First-principles data

crystal; space group; case; method; result; experimental value
tetragonal Cd₂SeO; P4̄m2, #115; -; r2SCAN+D3(BJ); effective mass of electrons 0.07 m_0; -
BaSrAu3; Amm2; at 2 GPa; r²SCAN; average volume per atom 27.9 Å³/atom; -
monoclinic Nb₂WGe₂Si₄; C2/m, #12; -; r²SCAN; "distance from tungsten to the closest atom in its first coordination shell 2.654 Å; distance from W to its farthest first-shell neighbor 2.732 Å"; -
hexagonal HfSb; P6₃/mmc, #194; -; rVV10; average volume per atom 25.2 Å³/atom; -
monoclinic NiPtCoFe; P2/m, #10; (100) plane strained biaxially by -1%; vdW-DF-C09; magnetization M 1.34 μB/atom; unstrained Fe0.25Co0.25Ni0.25Pt0.25 (alloy, Fm-3m): saturation moment per atom = 1.464 μB (magnetization isotherm at 50 K)
monoclinic C₂H₁₂B₂N₂; P2₁/c, #14; at a pressure of 4 GPa; HSE06+D3; "distance from H to its farthest first-shell neighbor 1.219 Å; relative volume change -15.03 %"; -
Ni5PtCu10; Cmmm; -; r²SCAN; average volume per atom 11.4 Å³/atom; -
trigonal Sn₂Ge₁₃Si; P3m1, #156; -; r²SCAN; average volume per atom 24.1 Å³/atom; -
WMo2TaSe8; P3m1; -; rVV10; "stiffness matrix element C33 56.39 GPa; stiffness matrix element C44 12.09 GPa; Poisson's ratio (Voigt–Reuss–Hill average) 0.256"; -
hexagonal Nb₅Ge; P6̄2m, #189; -; HISS; N(E) within ~0.2 eV of E_F 0.582 states/eV per atom; -
tetragonal Ca₄Zn₂N₂BiSb; P4/mmm, #123; -; MACE-MPA-0 (machine-learned potential); E_f -0.74 eV per atom; -
rhombohedral MoCu₂I₆; R3̄, #148; -; r2SCAN+rVV10; average volume per atom 32.3 Å³/atom; -
orthorhombic HgAg₂GeSe₄; Pmn2₁, #31; keeping the Ag₂HgSnSe₄ lattice; r²SCAN; calculated band gap 0.00 eV; -
cubic BiTe; Fm3̄m, #225; -; PBEsol; E_f -0.08 eV per atom; BiTe (P-3m1): formation enthalpy = -34 kJ/mol (298 K, EMF of concentration cells)
trigonal Sn₄Co₆Pd; P3m1, #156; -; PBEsol; magnetization M 0.54 μB/atom; -
Al4SiC4; P63mc; -3% biaxial strain in the (0001) plane, other dimensions held; HSE06; "nearest-neighbor distance averaged over all atoms 1.904 Å; distance from aluminum to the closest atom in its first coordination shell 1.863 Å; distance from Al to its farthest first-shell neighbor 2.092 Å"; -